Volume: calculated and measured

C4H14Br2N2 (P21/c)
- calculated, r2SCAN+rVV10: 9.87 Å³/atom
- expt.: 10.26 Å³/atom (293 K, diffraction)

TlB3O5 (P212121)
- calculated, r2SCAN+rVV10: 11.76 Å³/atom
- calculated, r2SCAN: 12.29 Å³/atom
- expt.: 12.18 Å³/atom (diffraction)

Zn4(C2O4)(PO4)2·2H2O (P21/c)
- calculated, r2SCAN+rVV10: 9.88 Å³/atom
- expt.: 10.17 Å³/atom (293 K, diffraction)

C4H8CdCl2N8 (P21/c)
- calculated, r2SCAN+rVV10: 11.26 Å³/atom
- expt.: 11.85 Å³/atom (298 K, diffraction)